Calculated properties

When IrSn2 [Fm-3m] is calculated with PET-OMAD-S (machine-learned potential), the volume per atom is 21.2 Å³ per atom. As measured, it has a volume of 21.22 Å³/atom (diffraction). When ordered YSn0.5Ge0.5 [C2/m, monoclinic] (4 + 4 superlattice) is calculated with MACE-MPA-0 (machine-learned potential), the volume per atom is 25.3 Å³ per atom. We ran EAM (force field) on AgAu [Pbcm, orthorhombic] (2 + 2 superlattice) and found that its volume per atom is 16.9 Å³ per atom. We ran HSE06 on CaLaCu2Si2Ge2 [Cm] (2 + 2 superlattice) and found that its volume per atom is 19.0 Å³ per atom. When rock-salt ScN [Fm-3m] is calculated with PET-OMat-S (machine-learned potential), the volume per atom is 11.5 Å³ per atom. When it is measured, the volume is 11.39 Å³/atom (diffraction). We ran EAM (force field) on CoPd3 [I4/mmm, tetragonal] and found that its volume per atom is 14.0 Å³ per atom. We ran r2SCAN+D3(BJ) on Nb3Ti2Mo2 [R-3m, rhombohedral] and found that its volume per atom is 16.6 Å³ per atom. We ran MACE-MPA-0 (machine-learned potential) on Ni6SiGe [Fm-3m] (1 + 1 superlattice) and found that its volume per atom is 11.1 Å³ per atom. We ran MACE-MPA-0 (machine-learned potential) on WMnO4 [Cmcm, orthorhombic] (remark: not the ground state) and found that its volume per atom is 15.8 Å³ per atom. Experiment gives WMnO4 (P2/c) a volume of 11.53 Å³/atom (diffraction). We ran PET-MAD-S 1.6 (machine-learned potential) on Ti3Ag3Pt2 [R-3m, rhombohedral] (2 + 2 superlattice) and found that its volume per atom is 16.5 Å³ per atom. When ordered Pd3Se0.5S0.5 [C2/m, monoclinic] (2 + 2 superlattice) is calculated with r2SCAN, the volume per atom is 16.3 Å³ per atom. We ran BEEF-vdW on HfZrSe2Te2 [P3m1] (1 + 1 superlattice) and found that its volume per atom is 30.2 Å³ per atom. We ran PBEsol on La2PdPtGa2N2 [P-4m2, tetragonal] (1 + 1 superlattice) and found that its volume per atom is 17.2 Å³ per atom. When Ba2ZrNbO6 [P4/mmm, tetragonal] (1 + 1 superlattice) is calculated with SCAN+rVV10, the volume per atom is 14.2 Å³ per atom. We ran PBEsol on Ti2Pt3 [Cmcm, orthorhombic] and found that its volume per atom is 15.3 Å³ per atom. We ran PBEsol on Ni4SnBiSb2 [Pmm2, orthorhombic] (1 + 1 superlattice) and found that its volume per atom is 16.7 Å³ per atom. We ran HISS on Ti6WIr5 [Cmmm, orthorhombic] and found that its volume per atom is 14.7 Å³ per atom. We ran HSE06 on AlB2-type ZrB2 [P6/mmm] and found that its volume per atom is 10.2 Å³ per atom. Experiment gives it a volume of 10.18 Å³/atom (diffraction). When TiFeIrAl [F-43m, cubic] is calculated with r2SCAN, the volume per atom is 13.2 Å³ per atom. We ran PBEsol on ordered SrPt2Sn0.5Ge0.5Si [P21/m, monoclinic] (2 + 2 superlattice) and found that its volume per atom is 19.5 Å³ per atom. We ran EAM (force field) on NiPtAl4 [P4/mmm] (1 + 1 superlattice) and found that its volume per atom is 16.9 Å³ per atom. We ran r2SCAN on Ca4Pt4AlCd [Pmmn, orthorhombic] (2 + 2 superlattice) and found that its volume per atom is 21.9 Å³ per atom. We ran PET-OMAD-S (machine-learned potential) on ordered Mg0.25Cd0.25Hg0.5Se [Pmm2, orthorhombic] and found that its volume per atom is 27.9 Å³ per atom. We ran HSE06 on Hf2Ni8AgHg [Pmn21] (2 + 2 superlattice) and found that its volume per atom is 13.0 Å³ per atom. When Pd2AlGa [P4/mmm] (2 + 2 superlattice) is calculated with PET-OMat-S (machine-learned potential), the volume per atom is 14.9 Å³ per atom. When tetragonal molybdenum digermanide is calculated with PET-OMat-S (machine-learned potential), the volume per atom is 15.4 Å³ per atom. Measurements on MoGe2 (Pnma) find a volume of 15.65 Å³/atom (diffraction). When HfAuGa [F-43m] is calculated with PET-MAD-S 1.6 (machine-learned potential), the volume per atom is 20.0 Å³ per atom. We ran HSE06 on SrMg2AsP [Cmmm, orthorhombic] (1 + 1 superlattice) and found that its volume per atom is 23.4 Å³ per atom. When AgAuAl2S4 [P3m1, trigonal] (3 + 3 superlattice) is calculated with r2SCAN, the volume per atom is 18.3 Å³ per atom. When MnCoRu4Sb2 [P4/mmm, tetragonal] (2 + 2 superlattice) is calculated with PBEsol (remark: not the ground state), the volume per atom is 14.4 Å³ per atom. When Zr2Ti2IrCu [P4/mmm, tetragonal] (1 + 1 superlattice) is calculated with r2SCAN+SOC, the volume per atom is 17.3 Å³ per atom. When NbPd3 [Pmmn, orthorhombic] is calculated with r2SCAN, the volume per atom is 15.3 Å³ per atom. Experiment gives NbPd3 (I4/mmm) a volume of 14.90 Å³/atom (diffraction).